Q: What does LDA give for MnGeO$_4$ in No. 65 (remark: not the ground state)?
A: The electronic density of states near the Fermi level (within about 0.2 eV) is 0.103 states/eV per atom, the DOS spin polarization near E$_F$ is 5.15 % and the maximum local spin moment is 2.566 μ_B.

Q: What does rigid-ion Morse (force field) give for ordered Sn$_{0.5}$Ge$_{0.5}$O$_2$ in No. 65 (+0.75% [100]/[001] shear strain)?
A: The lowest zone-center optical phonon frequency (negative if imaginary) is 166.6 cm-1.

Task: estimate the PBE0 result for HfTiO4 in P-4m2 (at 10 GPa).
Answer: calculated E$_g$^dir 4.703 eV

Task: estimate the LDA+U result for YbTiWO6 in P4mm (remark: doubtful).
Answer: electronic density of states near the Fermi level (within about 0.2 eV) 0.052 states/eV per atom

Q: What does PET-MAD-S 1.6+D3(BJ) (machine-learned potential) give for ordered InSe$_{0.5}$S$_{0.5}$ in No. 187 (remark: without LO-TO splitting)?
A: The highest Γ-point phonon frequency is 285 cm-1.

Task: estimate the PET-OMat-S (machine-learned potential) result for K$_2$PtC$_2$ in No. 164 (+1.5% biaxial strain parallel to (11$\bar{2}$0)) (remark: without LO-TO splitting).
Answer: highest Γ-point phonon frequency 1774 cm-1
In the lab, unstrained K2PtC2 (P-3m1) shows a highest zone-centre phonon of 1840 cm⁻¹ (powder, Raman).

Task: estimate the r2SCAN result for trigonal Al2ScYO6 in P-3m1 (at the lattice parameters of YLuAl2O6).
Answer: direction-averaged hole mass m$_h$ (harmonic mean) 1.200 m0

Task: estimate the GFN1-xTB (tight binding) result for AgCuHgI$_4$ in No. 16 (+1% biaxial strain parallel to (001)).
Answer: strain-induced change in total energy 0.671 meV atom⁻¹ and average in-plane stress (σ$_{xx}$ + σ$_{yy}$)/2 (tensile > 0) 0.294 GPa

Task: estimate the LDA result for LaLuO$_3$ (lanthanum lutetium oxide) in No. 167.
Answer: direction-averaged hole mass m$_h$ (harmonic mean) 0.915 m0

Q: What does PBE+U give for Eu$_2$CaO$_3$ in No. 15?
A: The magnetic moment is 2.33 μB/atom.

Q: What does PBEsol give for orthorhombic dicalcium silicide (+5.4% [100]/[010] shear strain)?
A: The strain-induced change in total energy is 8.726 meV atom⁻¹ and the τ$_{shear}$ is 1.946 GPa.

Task: estimate the PBE result for HfTi$_3$CN$_3$ in No. 38 (at the lattice parameters of HfZr$_3$CN$_3$).
Answer: electronic density of states near the Fermi level (within about 0.2 eV) 0.444 states/eV per atom

Q: What does PBEsol give for ordered In$_{0.75}$Ga$_{0.25}$Te in No. 97 (-2.4% axial strain along [001] at fixed cross-section)?
A: The average nearest-neighbor distance is 2.972 Å, the shortest center-to-vertex distance in the Ga coordination polyhedron is 3.426 Å and the distance from Ga to its farthest first-shell neighbor is 3.428 Å.

Q: What does LDA give for InPO$_3$ in No. 160 (+0.75% axial strain in the [11$\bar{2}$0] direction)?
A: The calculated E$_g$^dir is 1.006 eV.

Q: What does r2SCAN+D3(BJ) give for In4Se3S in P-3m1 (P-3m1 order with 0% unlike pairs)?
A: The formation energy is -0.68 eV per atom.

Q: What does SevenNet-l3i5 (machine-learned potential) give for InAlPSb in No. 160 (+1% biaxial strain parallel to (0001)) (remark: without LO-TO splitting)?
A: The highest Γ-point phonon frequency is 414 cm-1.

Q: What does PBEsol give for zinc-blende BP in F-43m (+3% biaxial strain in the (001) plane, other dimensions held)?
A: The average nearest-neighbor distance is 1.997 Å, the shortest center-to-vertex distance in the B coordination polyhedron is 1.997 Å and the distance from B to its farthest first-shell neighbor is 1.997 Å.

Q: What does LDA give for SrAu$_5$ in No. 191 (-0.75% axial strain in the [0001] direction)?
A: The electronic density of states near the Fermi level (within about 0.2 eV) is 0.330 states/eV per atom, the strain-induced change in total energy is 0.890 meV atom⁻¹ and the uniaxial stress (+ tensile, − compressive) is -1.178 GPa.

Q: What does LDA give for YGa3Al2N6 in P3m1 (remark: doubtful: it includes the strain energy of another functional's geometry)?
A: The formation energy is -1.18 eV per atom.

Q: What does r2SCAN+rVV10 give for In$_2$S$_3$ (indium sulfide) in No. 166 (remark: without LO-TO splitting)?
A: The highest Γ-point phonon frequency is 297 cm-1.
Experiment gives In2S3 (tetragonal defect spinel, I41/amd) a highest zone-centre phonon of 367 cm⁻¹ (Raman scattering).

Q: What does PBE give for ordered Ge$_{1.5}$Si$_{1.5}$N$_4$ in No. 5 (+2.4% axial strain in the [100] direction)?
A: The uniaxial stress (+ tensile, − compressive) is 7.970 GPa.

Q: What does Tersoff (force field) give for GeSi$_5$ in No. 8 (+2.4% biaxial strain parallel to (001))?
A: The mean atomic volume is 23.0 Å3/atom.

Task: estimate the PET-OMat-S (machine-learned potential) result for ScVH$_2$ in No. 47 (remark: without LO-TO splitting).
Answer: highest Γ-point phonon frequency 1435 cm-1

Task: estimate the PET-OMAD-S+D3(BJ) (machine-learned potential) result for Sc5AlN6 in P-6m2.
Answer: mean atomic volume 12.4 Å3/atom